First-principles data

Crystal, Space group, System, experimental value, Method, Remark, Result
tetragonal Ga2MnS4, "I-4, No. 82", "AFM, alternating (101) planes", "Ga2MnS4 (α, C2/c): density 3.6 g/cm³ (X-ray density)", GGA-PBEsol, -, density ρ 3.620 g cm⁻³; avg. NN distance r_NN 2.314 Å
monoclinic LuO3Sc, "P2/m, No. 10", -, -, RPBE, -, calculated min. direct gap 4.013 eV
AsSe4Ta, -, isolated sheet, -, SevenNet-0 (machine-learned potential), doubtful, average in-plane Young's modulus Y_2D 25.56 N/m
SnPbZr2O6, Pmm2, +1.5% uniaxial strain along [010], -, GGA-PBE, -, average electron effective mass 0.37 m0
In3B5N8, C2, -, -, PET-OMat-S (machine-learned potential), without LO-TO splitting, highest-frequency Γ mode without LO–TO splitting 1219 cm-1
Ga3PAsSb, P3m1, "+1.5% biaxial strain in the (0001) plane, other dimensions held", -, r²SCAN, -, D(E) averaged from about 0.2 eV below to about 0.2 eV above E_F 0.016 states/eV per atom
Se2Ta, -, "isolated sheet, uniaxially strained in-plane by +1%, normal to a shortest lattice vector", -, GGA-PBE, -, softest optical mode frequency at q = 0 (negative if unstable) 130.0 cm-1
CaIrO3, Cmcm, +1% biaxial strain in the (001) plane, unstrained CaIrO3 (Cmcm): volume 11.34 Å³/atom (diffraction), PET-OMat-S (machine-learned potential), -, atomic volume 12 A^3/atom